B6 N1 P5 (space group P31m) by PBE => volume 10.7 Å³ per atom
As1 Ga1 In1 Sb1 (space group R3m) by PBE => density of states within about 0.2 eV of the Fermi level 0.116 states/eV per atom
Nb1 S3 Se1 W1 (space group P3m1), neutral H interstitial, periodic cell with 24 atoms by optB88-vdW => density of states within about 0.4 eV of the Fermi level 0.280 states/eV per atom
Al2 La1 O6 Y1 (space group R32) by revPBE => energy of formation -3.06 eV per atom
C3 Nb1 Ta1 Ti1 (space group P3m1), neutral Ti-on-Nb antisite, 24-atom supercell, referenced to the pure elements by PBEsol => defect formation energy -0.67 eV
FeB-type HfSi (space group Pnma), neutral Si interstitial, 32-atom cell, Hf-rich by PBEsol => defect formation energy 6.13 eV
rhombohedral CrBr3 by HSEsol => calculated band gap 2.82 eV [lab value: optical gap 1.48 eV (1.6 K, photoluminescence)]
ordered Mg0.5Cd0.5Se (space group R3m), (11-20) facet, 8.6 Å thick film by PBE => calculated band gap 1.95 eV
wurtzite InSb, (10-10) facet, 3.9 Å thick film by LDA => electron affinity 3.91 eV [lab value: InSb (cubic, F-43m): electron affinity 4.59 eV]
Mg3ZnO4 (space group P4/mmm), neutral O vacancy (site 3 of 3), under +1.6% of biaxial strain in the (001) plane, 32-atom cell by PBE => mean outward shift of the defect site's first shell of neighbours -0.026 Å, largest shift of a host atom 0.275 Å
Mg2 O7 Zn5 (space group R3m), neutral Li interstitial, periodic cell with 42 atoms by r²SCAN+D4 => calculated widest gap near the Fermi level 1.126 eV, calculated gap between filled and empty levels 0.000 eV
Ge1 Hf1 O8 Ti1 Zr1 (space group I-4), neutral H interstitial, periodic cell with 24 atoms by PBEsol => largest shift of a host atom 0.404 Å
Ge2SiN4 (space group I-42d), neutral N vacancy, 28-atom cell, from the pure elements by PBEsol => defect formation energy 3.42 eV
Mo1 Se3 Te1 W1 (space group P3m1) by PBE+D3(BJ) => lattice constant a 3.330 Å, lattice constant c 13.02 Å, density 8.558 g/cm³, mean distance to the nearest neighbour 2.564 Å, mean distance from Te to its 3 nearest neighbours 2.702 Å
O2 Ti1 (space group Pnma), (001) facet, 13.5 Å thick film by PBEsol => ionization potential 6.65 eV [lab value: O2 Ti1 (P42/mnm): ionisation energy 7.36 eV (single crystal, (001) face, photoelectron spectroscopy)]
Ge3 Ti5 (space group P63/mcm), substitutional vanadium on the Ti site (8-fold site), x_V = 5% by PBEsol => lattice constant a 7.486 Å, lattice constant c 5.132 Å, mean distance from the doped site to its 8 nearest neighbours 2.596 Å, change in volume per atom -0.736 %
face-centered cubic Al, (001) facet, 6.0 Å thick film by r²SCAN+D4 => calculated band gap 0.00 eV [lab value: bulk Al (Fm-3m): band gap 0 eV (a metal, no gap)]
cinnabar-type HgTe, (10-10) facet, 14.3 Å thick film by PBE+D3(BJ) (remark: doubtful: it includes the strain energy of another functional's geometry) => surface energy 0.51 J/m²
Hf2S3O (space group P21), (001) surface, 19.7 Å film by HSE06@PBE => electron affinity 3.33 eV
RuCuAl2 (space group P4/mmm) by PET-OMAD-S (machine-learned potential) => elastic constant C44 102.0 GPa
Cd1 I2 (space group R3m) by LDA (remark: doubtful: it includes the strain energy of another functional's geometry) => energy of formation -0.87 eV per atom [lab value: Cd1 I2 (phase not stated): formation enthalpy -48.4 kcal/mol (298 K)]
rhombohedral Bi, (0001) facet, 3.9 Å thick film by PBEsol => ionization potential 4.71 eV
Au1 H1 O2 (space group Pmn21), two-dimensional structure, layer count 5 by r²SCAN+rVV10 (remark: doubtful) => ionization potential 6.65 eV
Pb5 S2 Se2 Te1 (space group I4mm), (100) facet, 8.6 Å thick film by PBEsol => mean distance to the nearest neighbour 2.818 Å, distance between the film's outermost nuclei 8.101 Å, shortest distance between two atoms 2.743 Å
Al1 Lu1 O3 (space group R3m), substitutional Sn on the Lu site, on 1 of 7 sublattice sites by PBE (remark: doubtful) => net spin moment of the cell 0.925 μB
Co1 Fe1 Pd1 (space group I4mm), (100) facet, 4.2 Å thick film by AM05 => net moment 1.75 μB per atom
W2GeSi3 (space group Amm2), (010) surface, 11.5 Å film by r2SCAN => work function 4.27 eV
orthorhombic MnP (space group Pnma), (001) facet, 11.7 Å thick film by PBE => work function 4.93 eV
Al1 N2 Y1 (space group P3m1), (11-20) facet, 8.6 Å thick film by PBE => calculated smallest direct gap 1.915 eV
K2Sb2HfS6 (space group P-3), neutral Sb interstitial, 33-atom cell, from the pure elements by LDA (remark: doubtful: it includes the strain energy of another functional's geometry) => defect formation energy 1.86 eV
CaCdGeP2 (space group P63mc), (11-20) surface, 7.9 Å film by PBE (remark: doubtful: the gap is so narrow that the bands may be crossed or inverted) => calculated band gap 0.05 eV
O8 Si1 Sn1 Zn4 (space group I-4), substitutional Ga on the Zn site, on 1 of 8 sublattice sites by PBEsol => lattice constant a 7.163 Å, lattice constant c 6.779 Å, mean distance from the doped site to its 4 nearest neighbours 1.879 Å, change in volume per atom 0.921 %